Computed values

Q: What does r²SCAN give for Zr3TiC2Se2 (P3m1)?
A: The C_abs/V of a small sphere in water (400–700 nm) is 19 μm²/μm³ and the C_abs/V of a small sphere in water (700–1350 nm) is 6.0 μm²/μm³.

Q: What does r2SCAN shifted to the HSE06 gap give for Zr2NiRuBi2 (I-42d)?
A: The long-wavelength refractive index is 4.33, the optical permittivity ε_opt is 18.7, the 589 nm refractive index is 5.83, the Δn(λ → ∞) is 0.026, the 589 nm birefringence is 0.426 and the absorption threshold for vertical transitions at α = 1 μm⁻¹ is 1.39 eV.

Q: What does r²SCAN give for Sr2Ni5Sn4 (C2/m)?
A: The real part ε1 of the complex permittivity for 633 nm light is -3.8 and the imaginary relative permittivity (2nk) at 633 nm is 12.

Q: What does r²SCAN give for K2BaHgF6 (P21/c)?
A: The average K Bader charge is 0.89 e, the average Ba Bader charge is 1.70 e, the average Hg Bader charge is 1.31 e and the average F Bader charge is -0.80 e.

Task: estimate the r2SCAN+rVV10 result for Cu2NiTe3 (P21/m).
Answer: colour parameter L* 75, a* 5, CIE 1976 b* coordinate 21 and C* (CIELAB color) 22

Task: estimate the r2SCAN+U result for Sr2MnGaO5 (Fmmm).
Answer: 2p orbital population per O atom (occupied states) 5.2 and barycentre of the filled part of the O 2p band referenced to the valence band edge Ev -1.92 eV

Task: estimate the r²SCAN result for SrMgZnGa2 (I-4m2).
Answer: EFG tensor eigenvalue Vzz for Ga -1.30 ×10²¹ V/m², EFG asymmetry (Ga) 0.67, size of the Ga NMR quadrupolar coupling CQ 5.38 MHz and frequency of the uppermost Ga NQR line 2.88 MHz

Measurements on Cu3(SeO3)2Cl2 (P-1) find a volume of 15.50 Å³/atom (diffraction).
Task: estimate the r2SCAN+U result for Cu3(SeO3)2Cl2 (P-1).
Answer: volume 16 Å³ per atom

Q: What does HSE give for Al3Np(BO3)4 (C2)?
A: The calculated energy band gap is 3.9 eV.

Q: What does HSE give for CsLiRu2O8 (C2/m)?
A: The calculated minimum direct energy gap is 1.13 eV.

Q: What does r2SCAN+U+rVV10 give for Cs2NaMnI6 (P-3m1)?
A: The volume is 40 Å³ per atom.

Q: What does r²SCAN give for PrPtSn (P-62m)?
A: The ρλ figure of merit along the worst transport axis is 56.2 ×10⁻¹⁶ Ω m².

Q: What does r²SCAN give for Mg2Ag5Sn2 (Amm2)?
A: The ρλ figure of merit along the worst transport axis is 16.1 ×10⁻¹⁶ Ω m².

Task: estimate the r²SCAN result for CuPdF4 (P21/c).
Answer: electron effective mass at 7° from [10−1] 3.0 m_e, electron m* (∥ b) 3.0 m_e and electron effective mass at 8° from [101] 3.3 m_e

Q: What does r2SCAN+U give for ScV2O4 (I41/amd)?
A: The unscreened plasma frequency is 1.42 eV, the square root of the mean-square Fermi velocity is 2.47 ×10⁵ m/s, the ρλ is 64.2 ×10⁻¹⁶ Ω m², the smallest principal plasma frequency is 0.09 eV, the largest principal value of ωp is 1.74 eV and the ρ0λ along the best axis is 42.9 ×10⁻¹⁶ Ω m².

Task: estimate the r2SCAN+U result for NaMgVCl6 (P-31c).
Answer: energy above the convex hull 0.0 meV/atom and crystallographic density Dx 2.46 g cm⁻³

Q: What does r2SCAN+rVV10 shifted to the HSE06 gap give for CsLi2P (R-3m)?
A: The long-wavelength refractive index is 2.32, the optical permittivity ε_opt is 5.40, the 589 nm refractive index is 2.69, the Δn(λ → ∞) is 0.144, the 589 nm birefringence is 0.338 and the absorption threshold for vertical transitions at α = 1 μm⁻¹ is 1.88 eV.

Task: estimate the r²SCAN result for Ca2Rh3IrP4 (P-4m2).
Answer: ρλ figure of merit along the worst transport axis 95.7 ×10⁻¹⁶ Ω m²

Task: estimate the r2SCAN+rVV10 result for Rb4NaNp3S8 (R-3m).
Answer: magnetization 0.26 T and spin polarization at EF 100 %

Task: estimate the r²SCAN result for Y3RuIn (Fmmm).
Answer: interband contribution to ε2 at 3 eV 14 and interband contribution to ε2 at 5 eV 7.5

Task: estimate the r²SCAN result for Ni2IrGa (P4/mmm).
Answer: interband contribution to ε2 at 3 eV 14 and interband contribution to ε2 at 5 eV 6.8

Task: estimate the r²SCAN result for BaMg2Ga6 (Immm).
Answer: interband contribution to ε2 at 0.5 eV 33, interband contribution to ε2 at 0.75 eV 29, interband contribution to ε2 at 1 eV 27, interband contribution to ε2 at 1.25 eV 26, interband contribution to ε2 at 1.5 eV 29 and interband contribution to ε2 at 2 eV 31

Q: What does r²SCAN give for Ni5GeP (P4/mmm)?
A: The ρλ figure of merit along the worst transport axis is 13.0 ×10⁻¹⁶ Ω m².

Q: What does r²SCAN give for SrMg2Si2 (P21/m)?
A: The volume is 23 Å³ per atom.